Calculations on MgCuAl in Imma with SevenNet-0 (machine-learned potential) yield a mean atomic volume of 16.0 Å³ per atom.
Calculations on BaCoF<sub>6</sub> in R-3m with PET-OMat-S (machine-learned potential) yield a mean atomic volume of 14.3 Å³ per atom.
With HSE06, we obtain for NiAgIn<sub>4</sub> in P4/mmm a mean atomic volume of 21.8 Å³ per atom.
With PBEsol, we obtain for In<sub>2</sub>AlBAs<sub>4</sub> in Amm2 (+1.5% biaxial strain parallel to (001)) a mean atomic volume of 23.0 Å³ per atom.
Calculations on AlGaSnI<sub>6</sub> in R3 with rVV10 yield a mean atomic volume of 40.5 Å³ per atom.
With PBEsol, we obtain for BaIn2O4 in Fd-3m (at 3 GPa) a mean atomic volume of 15.6 Å³ per atom. As measured, BaIn2O4 (P21/c) at ambient pressure has a volume of 14.68 Å³/atom (diffraction).
With rVV10, we obtain for Ca<sub>4</sub>BiTeSBr in I-4m2 a mean atomic volume of 30.0 Å³ per atom.
Calculations on indium sulphide in I4<sub>1</sub>md with r2SCAN yield a mean atomic volume of 30.8 Å³ per atom. In experiments on In2S3 (R-3c), the volume is 21.83 Å³/atom (diffraction).
With BEEF-vdW, we obtain for tetragonal platinum monosulfide a mean atomic volume of 19.3 Å³ per atom. Measurements on it find a volume of 18.36 Å³/atom (diffraction).
Calculations on KTlPb<sub>2</sub>Br<sub>6</sub> in R3 with r2SCAN yield a mean atomic volume of 38.6 Å³ per atom.
Calculations on SrBe<sub>2</sub>N<sub>2</sub> in I4/mcm with PBEsol yield a mean atomic volume of 11.7 Å³ per atom. Experiment gives it a volume of 11.93 Å³/atom (diffraction).
Calculations on KCu<sub>2</sub>SbSe<sub>4</sub> in I-42m with r2SCAN yield a mean atomic volume of 26.4 Å³ per atom.
Calculations on LiAg<sub>3</sub>TiSe<sub>4</sub> in P-43m with LDA+U yield a mean atomic volume of 23.5 Å³ per atom.
With MS0, we obtain for Hg<sub>5</sub>MgS<sub>4</sub>Te<sub>2</sub> in P3m1 a mean atomic volume of 28.1 Å³ per atom.
Calculations on CaCu<sub>2</sub>Sn in P4/mmm with HSE06 yield a mean atomic volume of 19.7 Å³ per atom.
Calculations on In<sub>4</sub>S<sub>4</sub>TeSe in Imm2 with r2SCAN yield a mean atomic volume of 31.7 Å³ per atom.
Calculations on AlB4Sb5 in R3m with PET-OMat-S (machine-learned potential) yield a mean atomic volume of 20.3 Å³ per atom.
With PBEsol, we obtain for ZrCuGe<sub>2</sub> in P4/nmm a mean atomic volume of 16.1 Å³ per atom.
Calculations on NaCuF<sub>6</sub> in R-3m (at 1.5 gigapascals) with PET-OMat-S (machine-learned potential) yield a mean atomic volume of 12.0 Å³ per atom.
With HSE06, we obtain for ordered Ge<sub>0.7</sub>Si<sub>0.3</sub> in R3m (+2.4% biaxial strain parallel to (11-20)) a mean atomic volume of 22.9 Å³ per atom.
Calculations on ZrAs2O6F2 in P-3m1 (at 8 GPa) with LDA yield a mean atomic volume of 11.4 Å³ per atom.
Calculations on Ca<sub>2</sub>MgIn<sub>3</sub>Zn<sub>4</sub> in C222 with HSE06 yield a mean atomic volume of 22.9 Å³ per atom.
With PBEsol, we obtain for Be<sub>5</sub>ZnO<sub>6</sub> in P31m a mean atomic volume of 7.6 Å³ per atom.
With PBEsol, we obtain for In2Al2P3As in R3m (+1% uniaxial strain along [0001]) a mean atomic volume of 23.5 Å³ per atom.